Simulation summary

When a two-dimensional structure of CrMoO6 (+1% biaxial strain in its plane) is calculated with HSE06, the calculated energy band gap is 2.51 eV.
When rhombohedral Ag2TaNbO6 (R-3) is calculated with PBE, the conduction-band effective mass is 0.47 m₀.
When orthorhombic InSb (Immm) is calculated with r2SCAN+D4, the DOS within ~0.2 eV of E_F is 0.364 states/eV per atom and the mean magnitude of the group velocity on the Fermi surface is 13.31 10⁵ m/s.
We ran PBE on rhombohedral In2TeS (R-3m) (at 1.5 GPa) and found that its volume is 26.1 A^3/atom.
We ran r2SCAN on a two-dimensional structure of HfZrS4 (+3% biaxial strain in its plane) and found that its CBM depth below vacuum is 5.06 eV.
When orthorhombic AuSn8Sb (C222) (+1.5% biaxial strain in the (100) plane) is calculated with PBE (remark: doubtful), the DOS within ~0.2 eV of E_F is 0.536 states/eV per atom and the strain energy E_s is 2.341 meV atom⁻¹.
When trigonal Ga4TeSeS2 (P3m1) is calculated with PBE+D3(BJ), the bulk modulus K is 31 GPa.
We ran vdW-DF-cx on rhombohedral NiAgCu4 (R-3m) (remark: doubtful: it relaxed to a cell whose proportions differ from the given one's by over 8%) and found that its volume is 14.6 A^3/atom.
When orthorhombic Si4GeSn3 (Cmm2) (+1.6% biaxial strain in the (001) plane) is calculated with vdW-DF-C09, the DOS within ~0.2 eV of E_F is 0.027 states/eV per atom.
We ran PBEsol on orthorhombic In2GaAlN4 (Aem2) (remark: doubtful: it relaxed to a cell whose proportions differ from the given one's by over 8%) and found that its volume is 13.0 A^3/atom.
We ran EAM (force field) on ZrTaCu2 (Pmma) (remark: doubtful: it relaxed to a cell whose proportions differ from the given one's by over 8%; without LO-TO splitting) and found that its highest optical phonon frequency at Γ is 271 1/cm.
When orthorhombic CdAs (Pbca) is calculated with r2SCAN, the formation energy per atom is -0.16 eV/atom.
When rhombohedral MnFeC2O6 (R-3) is calculated with PBE, the volume is 10.3 A^3/atom.
When a sheet of Tl3Ga3Se4Te2 is calculated with r2SCAN (remark: doubtful), the CBM depth below vacuum is 5.02 eV.
We ran LDA on a sheet of BiSbSe2Te and found that its valence band maximum below the vacuum level is 5.76 eV.
We ran LDA on trigonal Cd2HgF6 (P-3m1) and found that its conduction-band effective mass is 0.35 m₀.
When CdInAlO4 (R3m) (+0.8% biaxial strain in the (11-20) plane) is calculated with revPBE+D3, the conduction-band effective mass is 0.23 m₀.
When trigonal TiMo2S3Se3 (P3m1) is calculated with GFN1-xTB (tight binding) (remark: doubtful: it relaxed to a cell whose proportions differ from the given one's by over 8%), the bulk modulus K is 50 GPa.
When AlSb (F-43m) is calculated with PBEsol, the calculated density is 4.228 g/cm³, the average nearest-neighbor distance ⟨d_NN⟩ is 2.667 Å, the lattice constant a is 6.160 Å and the Al-site bond length averaged over the 4 nearest neighbours is 2.667 Å. As measured, it has a density of 4.26 g/cm³ (300 K) and a = 6.13 Å (single crystal, 300 K).
When rhombohedral MgZnTe2 (R-3m) is calculated with PBEsol, the volume is 24.3 A^3/atom.
When Zn6Se5Te (P3m1) is calculated with r2SCAN, the formation energy per atom is -0.78 eV/atom.
When hexagonal PrAuSn (P63/mmc) is calculated with PBE, the volume is 26.1 A^3/atom.
When HfGeO4 (P-421m) is calculated with r2SCAN, the conduction-band effective mass is 0.47 m₀.
When rhombohedral CuAuO2 (R-3m) (at 2 GPa) is calculated with PBE, the ΔV/V_0 is -1.496 %.
We ran EAM (force field) on fcc Ti (+3% biaxial strain in the (110) plane) and found that its strain energy E_s is 20.48 meV atom⁻¹ and its direction-averaged in-plane stress σ_ip (positive for tension) is 6.060 GPa.
We ran r2SCAN on GaAl2B2As5 (Imm2) (-2% uniaxial strain along [100]) and found that its m_h* (harmonic average over directions) is 0.249 m₀, its strain energy E_s is 3.951 meV atom⁻¹ and its axial stress under uniaxial loading (tensile positive) is -3.409 GPa.
When orthorhombic MgPb (Pmma) (-1.5% biaxial strain in the (001) plane) is calculated with PBEsol (remark: without LO-TO splitting), the highest optical phonon frequency at Γ is 184 1/cm.
When 2H-Ge (+1% uniaxial strain along [11-20], other dimensions held) is calculated with revPBE (remark: without LO-TO splitting), the highest optical phonon frequency at Γ is 271 1/cm. In experiments on unstrained Ge (4-layer polytype, P63/mmc), the highest zone-centre phonon is 299 cm⁻¹ (powder, Raman).
When FeB-type LaSi (Pnma) (at 1 GPa) is calculated with PBEsol, the lattice constant a is 8.320 Å, the b lattice parameter is 3.942 Å, the unit-cell edge length c is 5.961 Å, the calculated density is 5.673 g/cm³, the average nearest-neighbor distance ⟨d_NN⟩ is 2.789 Å and the smallest first-neighbour distance of lanthanum is 3.099 Å. As measured, LaSi (Pnma) has a = 8.38, b = 3.99, c = 6.02 Å (diffraction, on the paper's own axes). As measured, LaSi (Pnma) at ambient pressure has a density of 5.43 g/cm³ (X-ray).
We ran LAK on SrSnO3 (R-3) and found that its volume is 15.0 A^3/atom. Experiment gives SrSnO3 (Pnma) a volume of 13.13 Å³/atom (diffraction).
We ran r2SCAN on monoclinic Ba2CoB2O6 (C2/m) and found that its maximum atom-resolved spin moment is 2.710 μB.
When tetragonal TiMoN (I41md) (+2.4% uniaxial strain along [100], other dimensions held) is calculated with SCAN, the DOS within ~0.2 eV of E_F is 0.792 states/eV per atom.